First-principles data

compound; symmetry; system; method; remark; result; experiment
hexagonal sodium chloride; P6₃/mmc, no. 194; -; r2SCAN; -; formation energy -2.04 eV per atom; NaCl (phase not stated): formation enthalpy -411 kJ/mol (standard enthalpy)
triclinic CaSi₂O₅; -; -; diffusion Monte Carlo on cohesion (with LDA's fixed nodes, against r2SCAN); -; correction by diffusion Monte Carlo to the cohesive energy 0.05 eV per atom; -
pyrochlore gadolinium zirconate; -; -; r2SCAN; -; volume 13.4 Å³ per atom; -
orthorhombic TcNd₃O₇; Amm2, no. 38; -; r2SCAN; -; density 6.84 g/cm³; -
Na2Se; P63/mmc; (10-13) surface; r2SCAN; perhaps lowered by a distortion; surface energy 0.37 J/m²; -
orthorhombic NiTh; Cmcm, no. 63; -; r2SCAN; -; formation energy -0.39 eV per atom; -
Hf3TiN4; Pm-3m; double counting: following, bands: pbesol, kelvin: 600; PBEsol+DMFT at 600 K; -; magnetic ions' share of the states at the poorer edge of the gap by DMFT, taken as 0 if there is no gap or a wide band sets it 0.00 %; -
hexagonal SnZnCa; P6₃/mmc, no. 194; -; r2SCAN; -; "density 4.95 g/cm³; energy above competing phases 24 meV/atom; cohesive energy 2.84 eV/atom; states at Fermi level 0.09 per eV per atom"; -
hexagonal MnNbGe; P6̄2m, no. 189; -; r2SCAN; -; "largest atomic moment 3.29 μB; magnetisation 0.00 T; size of the spin polarisation at Fermi level 0.00 %; lead of parallel spins over the best other order -37.2 meV per magnetic atom"; -
LiGe3SbTe5; Cm; -; HSE06; -; computed band gap 0.83 eV; -
YB6; Pm-3m; -; r2SCAN; -; "shear modulus 88 GPa; Young's modulus 227 GPa"; Young's modulus 383 GPa
powellite (calcium molybdate); -; -; AFQMC on cohesion (with the RPA's size correction); -; "cohesive energy by AFQMC 5.88 eV per atom; share of the cohesive energy that comes from correlation 49 %"; -
B2 ZnTi; Pm3̄m, no. 221; (210) slab; r2SCAN; -; work function 4.09 eV; -
monoclinic In₄Y₂Ba₆O₁₅; P2/c, no. 13; -; G0W0 with spin-orbit coupling; -; computed band gap 3.96 eV; -
zincblende aluminum arsenide; F4̄3m, no. 216; -; the RPA on formation and cohesion (on r2SCAN's orbitals); from grey As; formation energy by the RPA -0.67 eV per atom; formation enthalpy -27.8 kcal/mol (298 K)
CdI2-type silicon disulfide; -; -; diffusion Monte Carlo on cohesion (with LDA's fixed nodes, against r2SCAN+rVV10); -; correction by diffusion Monte Carlo to the cohesive energy -0.20 eV per atom; -
hexagonal Ta₂ZrB₆; P6/mmm, no. 191; (101̄1) slab; r2SCAN; -; surface energy 2.59 J/m²; -
hexagonal Sc₂Y₃Sb₃; P6₃/mcm, no. 193; -; r2SCAN; -; "largest atomic moment 0.43 μB; magnetisation 0.09 T; size of the spin polarisation at Fermi level 0.00 %; lead of parallel spins over the best other order 4 meV per magnetic atom"; -
Li2GeVO5; P4/nmm; -; r2SCAN; -; "shear modulus 56.2 GPa; Young's modulus 143 GPa"; -
B19 TiPd; Pmma; (001) surface; r2SCAN; -; work function 4.41 eV; -
hexagonal Zr₂N₂S; P6₃/mmc, no. 194; -; r2SCAN; -; volume 14.6 Å³ per atom; volume 14.47 Å³/atom (diffraction)
triclinic BiLi₂S₃; P1̄, no. 2; -; r2SCAN; -; volume 21.8 Å³ per atom; -
BaInSb; Pnma; -; r2SCAN+rVV10; -; formation energy -0.92 eV per atom; -
orthorhombic cadmium diphosphide; Pna2₁, no. 33; -; HSE06; -; computed band gap 2.11 eV; CdP2 (P43212): band gap 2.06 eV (single crystal, 300 K)
monoclinic MnTaOF₅·4H₂O; P2₁, no. 4; (010) slab; r2SCAN+U+rVV10; -; surface energy 0.19 J/m²; -
SrMg2P2; P-3m1; -; AFQMC on cohesion (against r2SCAN+rVV10); -; correction by AFQMC to the cohesive energy -0.18 eV per atom; -
Zr3SnO8; P-43m; -; r2SCAN; -; computed band gap 4.63 eV; -
CuHgTe2; I-42d; -; r2SCAN+rVV10; -; "density 7.44 g/cm³; energy above competing phases 27 meV/atom; cohesive energy 2.56 eV/atom; states at Fermi level 0.61 per eV per atom"; -
MgNi2Si2; Cmcm; -; r2SCAN; -; "density 4.71 g/cm³; energy above competing phases 46 meV/atom; cohesive energy 4.47 eV/atom; states at Fermi level 0.33 per eV per atom"; -
tetragonal TiTbSi; P4/nmm, no. 129; temperature: 300; Boltzmann equation in r2SCAN; "without scattering by electrons or spins; metallic, and in good metals electrons carry most of the heat; the lattice part leaves out scattering by electrons, so may be too high"; "mean lattice thermal conductivity at 300 K by the Boltzmann equation in r2SCAN 14.00 W/(m K); lattice thermal conductivity in its worst direction at 300 K by the Boltzmann equation in r2SCAN 11.59 W/(m K); ratio of the best direction's lattice thermal conductivity to the worst's at 300 K by the Boltzmann equation in r2SCAN 1.31"; -
Ti10Sn3Sb3; P-62m; (10-12) surface; r2SCAN; -; work function 4.12 eV; -
YAlTe3; Ama2; -; diffusion Monte Carlo on cohesion (with LDA's fixed nodes); -; cohesive energy by diffusion Monte Carlo 4.24 eV per atom; -